Calculated properties

crystal  symmetry  system  functional  remark  result  measured
TiSn2SSe5  P3m1  ε_[11-20] = +1.5%, uniaxial  PBE+D3(BJ)  -  energy relative to the unstrained cell 1.255 meV/atom; uniaxial stress, positive in tension 1.289 GPa  -
InGaAlN3  P3m1  -  GW (G0W0 from LDA)  -  calculated smallest direct gap 1.813 eV  -
TiMoN  I-4m2  (001) biaxial strain, ε_∥ = +1.6%, ε_⊥ = 0  PET-OMat-S (machine-learned potential)  -  energy relative to the unstrained cell 10.46 meV/atom; mean in-plane stress, positive in tension 8.055 GPa  -
SrZnSi2O6  C2/c  -  rigid-ion Morse (force field)  -  volume 12 Å³ per atom  -
ZrGeO4  R-3m  -  r2SCAN  -  electron effective mass 0.73 electron masses  -
BiSbSe2Te  -  sheet, -1% biaxial strain in its plane  PBEsol  -  lowest optical phonon at the zone centre (negative if imaginary) 47.54 cm⁻¹  -
parkerite-type Pd3Bi2Se2  -  biaxially strained by +1% in the (010) plane  MACE-MPA-0 (machine-learned potential)  -  energy relative to the unstrained cell 1.149 meV/atom; mean in-plane stress, positive in tension 0.790 GPa  -
TaNb3N4  R-3m  at 2.5 GPa  r2SCAN  -  change in volume -0.746 %  -
MgCdZn2O4  Amm2  (001) biaxial strain, ε_∥ = +2.4%, ε_⊥ = 0  PBE  without LO-TO splitting  highest zone-center phonon 524 cm⁻¹  -
alpha-Ti  -  ε_[11-20] = +1.5%, uniaxial  PET-OMat-S (machine-learned potential)  -  energy relative to the unstrained cell 2.530 meV/atom; uniaxial stress, positive in tension 2.530 GPa  -
RhPt2Ni  P3m1  -  r2SCAN  -  formation energy 0.0 eV per atom  -
Al6P5As  R3  -  GFN1-xTB (tight binding)  -  bulk modulus 69 GPa  -
Ni2GeSi  Pmc2_1  -  LDA  -  lattice constant a 3.394 Å; lattice constant b 5.579 Å; lattice constant c 5.132 Å; density 7.452 g/cm³; mean distance to the nearest neighbour 2.268 Å; shortest distance from Ni to its first shell of neighbours 2.245 Å  -
Na2PtO2  Immm  biaxially strained by +1.2% in the (001) plane  LDA  -  volume 13 Å³ per atom  unstrained Na2PtO2 (Immm): volume 13.71 Å³/atom (diffraction)
WZ GaAs  -  ε_[0001] = -0.75%, uniaxial  bond-order (force field)  without LO-TO splitting  highest zone-center phonon 310 cm⁻¹  GaAs (P63mc): highest zone-centre phonon 267 cm⁻¹ (nanostructure, Raman scattering at room temperature)
TaCo2Al  P4/mmm  -  PBE  without LO-TO splitting  highest zone-center phonon 334 cm⁻¹  -